Simulation summary

[optB88-vdW] monoclinic Zr3Ir6Fe2Co (C2/m) (remark: doubtful: it includes the strain energy of another functional's geometry): formation enthalpy = -0.6 eV/atom
[DFT-r2SCAN] cubic RhAu3 (Pm-3m): formation enthalpy = 0.2 eV/atom
[DD-r2SCANH] Cs2TlVSe4 (I-42m), at 2 GPa: calculated bandgap energy = 2.7 eV
[DFT-r2SCAN] orthorhombic Nb3B4 (Immm), -0.8% biaxial strain in the (100) plane: lattice parameter a = 3.158 Å, unit-cell edge length b = 3.277 Å, lattice parameter c = 13.98 Å, crystallographic density Dx = 7.392 g/cm3, mean nearest-neighbour (NN) spacing = 2.062 Å, min. Nb–1NN distance = 2.355 Å [experiment: Nb3B4 (Immm): a = 3.137, b = 3.305, c = 14.82 Å (diffraction, on the paper's own axes); unstrained Nb3B4 (D7b, orthorhombic, Immm): density = 7.33 g/cm³]
[DFT-HSE06] rhombohedral ScNaSe2 (R3m), on the lattice of ScAgSe2: calculated direct band gap = 3.207 eV
[DFT-HSE06] tetragonal ZnPbBi2 (I-42d): N(E) within ~0.2 eV of EF = 0.102 states/eV per atom
[DFT-PBEsol] monoclinic NaInTe2 (C2) (remark: without LO-TO splitting): highest optical phonon frequency at Γ = 189 cm^-1
[DFT-PBEsol] LuCuSe2 (Pnma): calculated direct band gap = 1.148 eV
[r2SCAN+SOC] hexagonal Ti3N (P6_322): formation enthalpy = -1.1 eV/atom
[DFT-r2SCAN] orthorhombic CaSnTi2O6 (Amm2): formation enthalpy = -3.0 eV/atom
[DFT (LDA)] Ag2CuSbTe4 (I-42m): bulk modulus B0 = 54 GPa
[PET-OMAD-S (machine-learned potential)] hexagonal CsLiS (P-6m2): G_VRH = 11.33 GPa, isotropic Young's modulus in the Voigt–Reuss–Hill (VRH) scheme = 29.49 GPa, elastic stiffness c11 = 39.15 GPa, elastic stiffness c12 = 21.31 GPa, elastic stiffness c13 = 13.97 GPa, elastic stiffness c33 = 46.30 GPa